- Cu2Ga2Sn in P-3m1: PET-OMat-S (machine-learned potential) single-crystal elastic constant C44 12.01 GPa, Poisson's ratio from the Hill-averaged bulk and shear moduli 0.425, polycrystalline P-wave velocity 3.395 km s⁻¹, polycrystalline transverse sound velocity 1.228 km s⁻¹, elastic Debye temperature θD 157.9 K
- Sr6CTeCl6 in P4/mmm: PBEsol Hill-averaged shear modulus GH 19.56 GPa, Hill-averaged Young's modulus 49.38 GPa, single-crystal elastic constant C11 83.67 GPa, single-crystal elastic constant C12 8.99 GPa, single-crystal elastic constant C13 10.57 GPa, single-crystal elastic constant C33 83.59 GPa
- BSb in P42/mnm: r2SCAN mh* (harmonic average over directions) 0.261 m₀
- LaInS2 in R-3m, +3% biaxial strain in the (0001) plane: WC theoretical VBM–CBM gap 1.52 eV
- Sc2Ru4GaIn in P4/mmm: PET-MAD-S 1.6 (machine-learned potential) lowest Γ-point phonon frequency excluding acoustic modes (imaginary reported as negative) 95.29 cm-1
- NiCo2TiO6 in R3: r2SCAN (remark: without LO-TO splitting) highest optical phonon frequency at Γ 660 cm-1
- LaCoAl6 in P4/mmm: HSE06 B0 91 GPa
- Cu4ZrSnS6 in Cm: revM11 theoretical lowest direct bandgap 5.836 eV
- CrB3 in R-3m: HSE06 (remark: doubtful: it includes the strain energy of another functional's geometry) formation energy -0.04 eV per atom
- Zr8Ir5RhNi2 in Cm: PET-OMat-S (machine-learned potential) B0 160 GPa
- Rb3K2LiSb2 in R-3m: PET-OMAD-S (machine-learned potential) formation energy -0.43 eV per atom
- SrPb2Te3 in P-3m1: rVV10+SOC (remark: without LO-TO splitting) highest optical phonon frequency at Γ 130 cm-1
- Fe3Al3Si in R-3m: r2SCAN B0 181 GPa
- RuCu3Al3 in R3m: vdW-DF2 theoretical VBM–CBM gap 0.00 eV
- Cu3Se2 in R32, +3.6% biaxial strain in the (0001) plane: r2SCAN V/N 17.3 Å^3/atom [measured: unstrained Cu3Se2 (P-421m): volume 17.54 Å³/atom (diffraction)]
- BiNiO3 in Imma: PBEsol (remark: doubtful) V/N 10.9 Å^3/atom